First-principles data

With DFT (PBEsol), we obtain for CaAg<sub>2</sub>Se<sub>2</sub> (P-3m1) an elastic constant C13 of 42.53 GPa, an elastic constant C33 of 89.50 GPa, an elastic constant C44 of 25.54 GPa, a Poisson's ratio (Hill average) of 0.324, a longitudinal speed of sound in a polycrystal of 3.879 km/s and a transverse speed of sound in a polycrystal of 1.978 km/s.
Calculations on K3RbGe2As4 (Cm) with rSCAN (remark: doubtful: it includes the strain energy of another functional's geometry) yield an energy of mixing from Rb2GeAs2 and K2GeAs2 in the Ibam structure of 2.689 meV/atom.
Calculations on Pt<sub>2</sub>NiCuAl<sub>2</sub> (R3m) (+6.75% shear strain between [1-100] and [11-20]) with DFT (PBEsol) yield a computed band gap of 0.00 eV.
With DFT (PBEsol), we obtain for CdHg<sub>3</sub>ZnS<sub>5</sub> (R3m) a lowest optical phonon at the zone centre (negative if imaginary) of 20.52 cm⁻¹.
Calculations on Ba3Sc2Cu2O5S2 (I4/mmm) (-1.5% uniaxial strain along [001]) with HSE06 hybrid DFT yield a computed band gap of 2.97 eV. As measured, unstrained Ba3Sc2Cu2O5S2 (I4/mmm) has a band gap of 3.27 eV (powder, diffuse reflectance).
Calculations on In<sub>2</sub>B<sub>3</sub>N<sub>5</sub> (I-4m2) (at 2 GPa) with r2SCAN meta-GGA yield a volume of 9.0 Å³ per atom.
With r2SCAN+D3(BJ)-ATM, we obtain for InAl<sub>3</sub>PAs<sub>3</sub> (Pmm2) (at 8 GPa) a lowest optical phonon at the zone centre (negative if imaginary) of 49.93 cm⁻¹, a mean electronic relative permittivity of 8.346 and a long-wavelength refractive index (mean over directions) of 2.889.
Calculations on Pt<sub>3</sub>AuZn<sub>4</sub> (P4/mmm) with r2SCAN meta-GGA yield a density of states within about 0.2 eV of the Fermi level of 0.231 states/eV per atom.
Calculations on Na<sub>2</sub>MgI<sub>4</sub> (I4/mmm) with DFT (PBEsol) yield a lowest optical phonon at the zone centre (negative if imaginary) of -65.50 cm⁻¹, a mean electronic relative permittivity of 3.646, a long-wavelength refractive index (mean over directions) of 1.909 and a birefringence (extraordinary less ordinary index) of -0.029.
Calculations on antiferroelectric NaCN with HSE06 hybrid DFT yield a computed band gap of 6.86 eV.
Calculations on MgRuZn (Imma) with PET-OMat-S (machine-learned potential) yield a bulk modulus of 115 GPa.
With PET-OMAD-S (machine-learned potential), we obtain for InCuHfSe<sub>3</sub> (Cmcm) a bulk modulus of 41 GPa.
With MACE-MPA-0 (machine-learned potential), we obtain for Mo<sub>2</sub>RuNi (Pmmm) an elastic Debye temperature of 411.5 K.
Calculations on Cd<sub>2</sub>Mg<sub>2</sub>ZnSe<sub>5</sub> (R3m) with r2SCAN meta-GGA yield a hole mass (harmonic mean over directions) of 0.424 m_e.
With PET-OMAD-S+D3(BJ) (machine-learned potential), we obtain for Au2ZnSiS4 (Pmn21) (-3.6% biaxial strain in the (001) plane, other dimensions held) an energy relative to the unstrained cell of 26.24 meV/atom and a mean in-plane stress, positive in tension of -6.743 GPa.
Calculations on BaCaMg (I4mm) (+2% biaxial strain in the (110) plane, other dimensions held) with r2SCAN meta-GGA (remark: without LO-TO splitting) yield a highest zone-center phonon frequency of 179 cm⁻¹.
Calculations on InGa3AlN5 (R3m) (-1.6% biaxial strain in the (0001) plane) with rVV10 yield a computed band gap of 0.72 eV.
Calculations on wurtzite GaP (P63mc) with r2SCAN meta-GGA yield a static dielectric constant of 11.1. Experiment gives GaP (F-43m) a static permittivity of 11.11.
With HSE06 hybrid DFT, we obtain for MgGa<sub>2</sub>SiN<sub>4</sub> (I-42m) a computed smallest direct gap of 4.400 eV.
With PBEsol+D3, we obtain for rhombohedral LaAlO<sub>3</sub> a computed band gap of 3.77 eV. As measured, LaAlO3 (R-3c) has a band gap of 5.6 eV (single crystal, optical measurement).
Calculations on CsNdS2 (R-3m) with r2SCAN meta-GGA yield a net magnetic moment of 0.75 μB per atom.
Calculations on LiAgGa<sub>2</sub>S<sub>4</sub> (I-42m) (+2.4% biaxial strain in the (001) plane, other dimensions held) with DFT (PBEsol) yield a computed band gap of 1.25 eV.
Calculations on Ag3SbTe4 (C2/m) with r2SCAN meta-GGA yield a mean distance from Ag to its 6 nearest neighbours of 2.990 Å.
Calculations on Ca2N2S (C2/c) (+0.8% uniaxial strain along [010]) with r2SCAN meta-GGA yield a volume of 17.5 Å³ per atom.